DFT results

| Compound | Space group | expt. | Functional | ΔEf [eV atom⁻¹] |
|---|---|---|---|---|
| triclinic PtSi3P2 | P1, No. 1 | - | HSE06 hybrid DFT | -0.49 |
| rhombohedral Bi2GeTe4 | R-3m, No. 166 | formation enthalpy = -114 kJ/mol | r²SCAN+D4 | -0.19 |
| hexagonal Ga2Mn3Tm3Si | P-62m, No. 189 | - | r2SCAN meta-GGA | -0.56 |
| orthorhombic BeTa3B3 | Cmcm, No. 63 | - | r2SCAN meta-GGA | -0.75 |
| L21 GaHfNi2 | - | - | r2SCAN meta-GGA | -0.56 |
| monoclinic AlIn2AsSe2S | Cm, No. 8 | - | r²SCAN+rVV10 | -0.67 |
| orthorhombic Sn4AuRb3 | Pmmn, No. 59 | - | r2SCAN meta-GGA | -0.39 |
| orthorhombic Mn3Mo3B8 | Pmm2, No. 25 | - | r2SCAN meta-GGA | -0.37 |
| rhombohedral Ta3ZrC4 | R-3m, No. 166 | - | r2SCAN meta-GGA | -0.79 |
| tetragonal GaZn2Ti3 | P4/mmm, No. 123 | - | r²SCAN+rVV10 | -0.36 |
| tetragonal HgNa2GeSe4 | I-42m, No. 121 | - | r2SCAN meta-GGA | -0.72 |
| tetragonal AgCs3F6 | I4/mmm, No. 139 | - | r2SCAN meta-GGA | -2.30 |
| SrMg2Sb2 | P-3m1 | - | r2SCAN meta-GGA | -0.94 |
| half-Heusler RhZrSb | - | - | r²SCANh | -1.26 |
| tetragonal Ga4Co3Mn | I4/mmm, No. 139 | - | r2SCAN meta-GGA | -0.12 |
| defect chalcopyrite Ga2ZnSe4 | - | - | r2SCAN meta-GGA | -0.77 |
| hexagonal SnAuNi | P6_3/mmc, No. 194 | - | r2SCAN meta-GGA | 0.19 |
| trigonal ThCaI6 | P-31c, No. 163 | - | r²SCAN+rVV10 | -1.56 |
| orthorhombic Cr3B4 | Immm, No. 71 | formation enthalpy = -281.2 kJ/mol (orthorhombic, 298 K) | r2SCAN meta-GGA | -0.38 |
| tetragonal Tc3P | I-42m, No. 121 | - | r2SCAN meta-GGA | -0.38 |
| tetragonal Zr9S2 | I4_1/amd, No. 141 | - | r2SCAN meta-GGA | -0.69 |
| triclinic Mn3Se4O12 | P-1, No. 2 | - | r²SCAN+U+rVV10 | -1.29 |
| orthorhombic MnCeCsO3 | Cmcm, No. 63 | - | r²SCAN+U | -2.53 |
| MoPt2-type Pt2V | - | formation enthalpy = -111.6 kJ/mol, or -0.3856 eV/atom (direct synthesis calorimetry at 1473 K) | r2SCAN meta-GGA | -0.61 |
| triclinic Cr6O11 | P-1, No. 2 | - | r²SCANh | -2.21 |
| LiNbO2 | P63/mmc | - | r2SCAN meta-GGA | -2.62 |
| chalcopyrite ZnSiAs2 | I-42d, No. 122 | formation enthalpy = -92.9 kJ/mol | r2SCAN meta-GGA | -0.28 |
| MgRuO4 | P2/c | - | r2SCAN meta-GGA | -1.60 |
| Tm5In2Bi2 | Cmce | - | r2SCAN meta-GGA | -0.77 |
| Cd5TeSe4 | P3m1 | - | r2SCAN meta-GGA | -0.71 |
| cubic Cd4Rh | Im-3m, No. 229 | - | r2SCAN meta-GGA | -0.11 |
| cubic Ga4As3N | P-43m, No. 215 | - | r2SCAN meta-GGA | -0.28 |